Formula; Symmetry; experiment; Functional; Result
Sc3Pt3Zn; Cmcm; -; DFT (r2SCAN); product of resistivity and electron mean free path along the least favourable axis 40.7 ×10⁻¹⁶ Ω m²
Zn2Ga3Al2; Immm; -; DFT (r2SCAN); "Drude plasma energy ħΩ_p 8.35 eV; rms electron group velocity at E_F 12.4 ×10⁵ m/s; ρ_0λ product 9.32 ×10⁻¹⁶ Ω m²; smallest principal plasma frequency 6.92 eV; ω_p,max 9.02 eV; product of bulk resistivity and mean free path (ρ_0λ) along the optimal axis 8.14 ×10⁻¹⁶ Ω m²"
Y6Ru5Cu; Cmmm; -; DFT (r2SCAN); "elastic modulus c11 173 GPa; elastic modulus c12 92.1 GPa; elastic modulus c13 67.6 GPa; elastic modulus c22 171 GPa; elastic modulus c23 70.8 GPa; elastic modulus c33 191 GPa"
Mg8RuIn2; Immm; -; DFT (r2SCAN); "Im ε_inter at ħω = 0.5 eV 83; Im ε_inter at ħω = 0.75 eV 49; Im ε_inter at ħω = 1 eV 27; Im ε_inter at ħω = 1.25 eV 19; Im ε_inter at ħω = 1.5 eV 23; Im ε_inter at ħω = 2 eV 28"
CaAgIn6; Cmmm; -; DFT (r2SCAN); "elastic modulus c11 55.3 GPa; elastic modulus c12 34.8 GPa; elastic modulus c13 46.8 GPa; elastic modulus c22 57.6 GPa; elastic modulus c23 25.1 GPa; elastic modulus c33 74.3 GPa"
GdNb6Cl18; R-3; -; r2SCAN+rVV10; "on-site magnetic moment m_Gd 6.95 μ_B; on-site magnetic moment m_Nb 0.07 μ_B"
La2Pt4As3P; P-4m2; -; DFT (r2SCAN); "volume-normalized absorption cross section of a small nanosphere in water (400–700 nm) 15 μm²/μm³; volume-normalized absorption cross section of a small nanosphere in water (700–1350 nm) 7.2 μm²/μm³"
Sr3CaMn2O5S2; I-4m2; -; DFT (r2SCAN); bulk modulus 94 GPa
CsBC3BrF9; P213; -; DFT (r2SCAN); average volume per atom 15.9 Å³ per atom
La2Zn3Ge6; Cmcm; -; DFT (r2SCAN); "real part of the dielectric constant at a wavelength of 633 nm 14; imaginary part of the dielectric function at 633 nm 30"
C8H16N4S2; C2/c; -; r2SCAN+rVV10; "sulfur 3p occupation number per atom 4.4; barycentre of the filled part of the S 3p band referenced to the valence band edge E_v -1.85 eV"
La6PuO12; R-3; -; hybrid DFT (HSE06); calculated smallest valence-to-conduction band separation at the same k-point 2.77 eV
Hf2Co2Ni; Immm; -; r2SCAN+SOC; "orbital moment per Hf atom (M ∥ a) -0.005 μ_B; orbital moment per Co atom (M ∥ a) 0.038 μ_B; orbital moment per Ni atom (M ∥ a) 0.026 μ_B; local orbital moment on Hf for spin quantisation along the c axis 0.001 μ_B; local orbital moment on Co for spin quantisation along the c axis 0.038 μ_B; local orbital moment on Ni for spin quantisation along the c axis 0.027 μ_B"
Bi2SbSe4; C2/m; -; r2SCAN+rVV10; "CIE L* 76; CIE a* -2; CIELAB b* -4; CIELAB chroma C* 4"
Pd5Ga3; Pbam; -; DFT (r2SCAN); "CIE L* 81; CIE a* 0.00; CIELAB b* 6; CIELAB chroma C* 6"
TmFe6Ga6; Immm; -; DFT (r2SCAN); "average Bader volume of Tm 14.5 Å3; average Bader volume of Fe 12.7 Å3; average Bader volume of Ga 15.4 Å3"
Y6MnS8; Fm-3m; -; DFT (r2SCAN); "elastic modulus c11 208 GPa; elastic modulus c12 27.0 GPa; elastic modulus c44 35.1 GPa"
CaLaZn2; Fm-3m; -; DFT (r2SCAN); "closest Ca–Zn contact distance 3.21 Å; closest La–Zn contact distance 3.21 Å"
Na3VO2S2; Pbca; volume 19.02 Å³/atom (diffraction); DFT (r2SCAN); average volume per atom 18.8 Å³ per atom
AgTe2Se3; I4/mmm; -; r2SCAN+rVV10; "volume-normalized absorption cross section of a small nanosphere in water (400–700 nm) 7.4 μm²/μm³; volume-normalized absorption cross section of a small nanosphere in water (700–1350 nm) 2.4 μm²/μm³"
Zr2Ga2Al; C2/m; -; DFT (r2SCAN); average volume per atom 18.3 Å³ per atom
IrSiS; P21; -; DFT (r2SCAN); electron effective mass 1.80 m₀
BaWO2F4; P2/c; -; r2SCAN+SOC; "spin-orbit-induced spin splitting in the valence band 0.00 meV; spin-splitting coefficient α_VB 0.00 eV Å; conduction band spin-splitting energy 0.00 meV; CB spin-splitting coefficient α 0.00 eV Å"
Ni2Pd5Au5; C2/m; -; DFT (r2SCAN); "product of resistivity and electron mean free path along the least favourable axis 15.1 ×10⁻¹⁶ Ω m²; spin polarisation of the current 43 %"